Calculated properties

crystal	space group	case	lab value	functional	remark	result
niobium diselenide (NbSe2)	P6_3/mmc, hexagonal	free-standing 2D crystal, 2 layers	NbSe2 (P63/mmc): work function 5.9 eV	r²SCAN+D3(BJ)-ATM	-	work function 5.7 eV
magnesium metasilicate (MgSiO3)	C2/m, monoclinic	(100) slab, 18.8 Å film	-	DFT-PBE	-	specific surface energy 0.1 J m-2
Ba2SrCo3O6 (barium strontium cobalt oxide)	C2, monoclinic	-	-	DFT-PBE	-	calculated band gap 0.0 eV
MgSn2Br6	P-31m	-	-	LDA+SOC	-	average electron effective mass 0.33 m_e
cementite-type Pd3P	-	(010) slab, 3.7 Å film	-	DFT-PBEsol	-	electronic density of states near the Fermi level (within about 0.2 eV) 0.795 states/eV per atom
intermetallic PdAu3	I4/mmm, tetragonal	neutral O_i defect, 32-atom cell	-	DFT-PBEsol	-	electronic density of states near the Fermi level (within about 0.4 eV) 0.361 states/eV per atom
monoclinic yttrium niobate	-	-	-	DFT-PBE	-	formation energy -3.2 eV per atom
ordered In0.6Ga0.4P0.6As0.4	R3m, rhombohedral	-	-	PET-OMat-S (machine-learned potential)	-	formation energy -0.3 eV per atom
InGa2N3 (indium gallium nitride)	Cmc2_1, orthorhombic	-	-	DFT-PBE	-	calculated maximum gap around the Fermi energy 0.607 eV; calculated energy of the lowest unoccupied state relative to the highest occupied state 0.607 eV
HfTi5N6 (hafnium titanium nitride)	C2/m, monoclinic	-	-	DFT (LDA)	-	cell length a 9.914 angstrom; unit-cell parameter b 2.997 angstrom; c 8.463 angstrom; D_calc 7.328 g/cm³; mean nearest-neighbour distance 2.076 angstrom; conventional unit-cell parameter β 115.2 degrees
β-silicon nitride	-	Bi_Si defect, 1 in 12	undoped Si3N4 (amorphous): band gap 5.0 eV (approximate value)	DFT (LDA)	-	calculated maximum gap around the Fermi energy 1.669 eV; calculated energy of the lowest unoccupied state relative to the highest occupied state 0.000 eV
InSbSe3	R3m, rhombohedral	free-standing 2D crystal, 2 layers	-	LDA (VWN)	doubtful: it includes the strain energy of another functional's geometry	cleaving energy 0.3 J m-2